DFT results

crystal, symmetry, system, functional, remark, result, experimental value
La2IrO6, No. 14, -, "PBEsol+DMFT at 600 K, paramagnetic", -, equal-time local moment from DMFT 2.287 μB; long-lived local magnetic moment (DMFT) 1.87 μB; DMFT gap in the paramagnetic phase 0.4 eV, -
Y3RhGe2, Pnma, -, r2SCAN, the magnetic order is undecided, net magnetization 0.06 μB per atom, -
orthorhombic silicon disulfide, No. 72, -, r2SCAN, -, E_form -0.76 eV/atom, "formation enthalpy = -250 kJ/mol (298 K, thermochemical tables)"
RbCO2F, No. 14, -, r2SCAN, -, E_form -1.96 eV/atom, -
V8Ga, R-3, -, r2SCAN, -, mass density 6.49 g/cc; decomposition energy (negative if stable) 38 meV/atom; cohesive energy per atom 4.56 eV/atom; DOS at the Fermi level 1.06 per eV per atom, -
Li2Pd6B, No. 123, -, r2SCAN, -, E_form -0.32 eV/atom, -
Cu2Zn3O2(AsO4)2, P-1, -, r2SCAN+U+rVV10, -, bulk modulus B0 85 GPa, -
Nb2SbO6F (1 1 0) surface, No. 74, -, r2SCAN, -, surface energy σ 0.21 J/m², -
ZrTa2Se6, No. 12, -, r2SCAN+rVV10, -, modulus of rigidity 28 GPa; E-modulus 68 GPa, -
KZn2(HPO4)(PO4), No. 2, (0 0 1)-oriented surface, r2SCAN, -, VBM depth below vacuum 6.26 eV, -
SrTe2, No. 140, -, G0W0 from r2SCAN, -, computed difference between the direct and fundamental G0W0 band gaps without excitonic effects 1.08 eV, -
Ba3CrO6, No. 12, -, HSE06, -, net magnetization 0.00 μB per atom, -
Ca3Bi2Te6, R-3m, -, r2SCAN, -, high-frequency dielectric constant ε∞ (r2SCAN) 10.29, -
chalcopyrite lithium gallium telluride (1 1 0) surface, -, -, r2SCAN, -, surface energy σ 0.33 J/m², -
SrV4O8, No. 14, -, r2SCAN+U, -, computed lowest direct bandgap 0.45 eV, -
parascandolaite (potassium magnesium fluoride), -, (2 1 1)-oriented surface, r2SCAN, -, surface energy σ 0.88 J/m², -
V5Te4 (2 0 -1) surface, No. 12, -, r2SCAN, -, surface energy σ 0.24 J/m², -
Fe5Co4Ge (1 0 0) surface, No. 12, -, r2SCAN, -, surface energy σ 2.28 J/m², -
Fe5Ir, No. 189, "double counting: fixed, bands: pbesol, kelvin: 600", "PBEsol+DMFT at 600 K with a fixed double counting, paramagnetic", -, DMFT gap in the paramagnetic phase 0.0 eV; mass renormalisation factor within DMFT 3.66; electronic specific heat coefficient γ per formula unit from dynamical mean-field theory 87.8 mJ/(mol K²); largest dynamically screened local magnetic moment along a single axis in the paramagnetic phase (DMFT) 1.76 μB; largest DMFT instantaneous local moment m_inst along the spin quantisation axis 2.42 μB, -
Zr6NiBi2, P-62m, -, r2SCAN, -, net magnetization 0.00 μB per atom, -
TiRe2 (1 1 0) surface, No. 139, -, r2SCAN, -, surface energy σ 3.11 J/m², -
Zr2TcRh, Fm-3m, -, r2SCAN, -, E_form -0.70 eV/atom, -
Ba2Ru2O7, No. 227, -, "PBEsol+DMFT at 600 K, paramagnetic", -, largest DMFT instantaneous local moment m_inst along the spin quantisation axis 2.59 μB; largest dynamically screened local magnetic moment along a single axis in the paramagnetic phase (DMFT) 2.22 μB; DMFT band gap in the paramagnetic phase 0.0 eV, -
MgTiVO4, No. 74, -, r2SCAN+U, -, net magnetization 0.43 μB per atom, -
TiNb2C3, C2/m, -, r2SCAN, -, volume per atom 10.9 Å³ per atom, -
sulfur (S), No. 60, -, r2SCAN+D4, -, E_form 0.02 eV/atom, "S (monoclinic, P21/c): formation enthalpy = 0.3 kJ/mol (298 K, calorimetry)"
SrPd2Sb2, No. 129, -, r2SCAN, -, mass density 7.70 g/cc; decomposition energy (negative if stable) -26 meV/atom; cohesive energy per atom 3.85 eV/atom; DOS at the Fermi level 0.41 per eV per atom, -
AgPSe3, No. 12, -, r2SCAN, -, net magnetization 0.00 μB per atom, -
Nb6Fe7, R-3m, -, PBEsol, the magnetic order is undecided, net magnetization 0.00 μB per atom, -
InIrO4, P21/c, -, r2SCAN, -, max. atomic moment 0.58 μB; saturation magnetization 0.00 T; absolute value of the spin polarization at EF 0.00 %; FM stabilisation energy against the most favourable competing order -66 meV per magnetic atom, -
CuAl3P2Se2, No. 115, -, "a photovoltaic cell's simulation (drift-diffusion, with HSE06's gap and AMSET on r2SCAN's bands)", -, laser power converter efficiency at a wavelength of 405 nm 35.3 %; FF under 405 nm laser irradiation 85 %; Jsc/Pin (405 nm laser) 311 mA/W; Voc under 405 nm laser irradiation 1.34 V, -
GdThBi2, R-3m, -, r2SCAN, -, net magnetization 0.00 μB per atom, -